Calculations on an ultrathin sheet of ZrSnS2Se2 (space group No. 6) (3L) with HSE06 hybrid DFT (remark: doubtful: the gap is so narrow that the bands may be crossed or inverted) yield a calculated smallest direct gap of 0.870 eV. With DFT-LDA, we obtain for an ultrathin sheet of TiSn2S6 (space group No. 12) (1-layer-thick film) a calculated smallest direct gap of 0.823 eV. Calculations on the (10-10) wurtzite ZnO surface (t_film = 11.4 Å) with HSE06@PBE yield a calculated smallest direct gap of 2.489 eV. Measurements on bulk ZnO (P63mc) find a band gap of 3.2 eV (bulk). With HSE06@PBE, we obtain for the (11-20) NaLuS2 surface (space group No. 166) (t_film = 7.7 Å) a calculated smallest direct gap of 3.670 eV. Calculations on the (100) Na2CdSnTe4 surface (space group No. 121) (t_film = 4.1 Å) with HSE06@PBE yield a calculated smallest direct gap of 2.220 eV. Calculations on the (100) ordered Ga0.2Al0.8Sb surface (space group No. 44) (t_film = 8.7 Å) with GGA-PBEsol yield a calculated smallest direct gap of 0.641 eV. As measured, Ga0.2Al0.8Sb (alloy, F-43m) has a band gap of 1.49 eV (300 K, cast ingot, p-type 8.6e17 to 2.8e18 cm-3, optical). Calculations on the (11-20) ordered Sr0.5Ca0.5F2 surface (space group No. 166) (t_film = 5.9 Å) with HSE06@PBE yield a calculated smallest direct gap of 7.299 eV. With GGA-PBEsol, we obtain for the (100) tetragonal ZrO2 surface (t_film = 9.1 Å) a calculated smallest direct gap of 3.034 eV. In experiments on ZrO2 (tetragonal, P42/nmc), the smallest direct gap is 5.87 eV (film, nanostructure, 5 nm layers in Al2O3 nanolaminate, Al2O3 absorption subtracted, optical transmission and reflection). Calculations on the (010) Ag2Se surface (space group No. 63) (t_film = 7.8 Å) with GGA-PBE yield a calculated smallest direct gap of 1.224 eV. When bulk Ag2Se (P212121) is measured, the band gap is 0.2 eV (polycrystal). Calculations on an ultrathin sheet of GeBi2Se2Te2 (space group No. 160) (1-layer-thick film) with HSE03 yield a calculated smallest direct gap of 0.869 eV. With HSE06@PBE, we obtain for 2H-MoTe2 (space group P63/mmc) a calculated smallest direct gap of 1.506 eV. Experiment gives it a smallest direct gap of 1.06 eV (spectroscopic ellipsometry). Calculations on an ultrathin sheet of Sb2S3 (space group No. 62) (1-layer-thick film) with DFT-LDA yield a calculated smallest direct gap of 1.117 eV. When bulk Sb2S3 (Pnma) is measured, the smallest direct gap is 1.72 eV (single crystal, direct, optical absorption).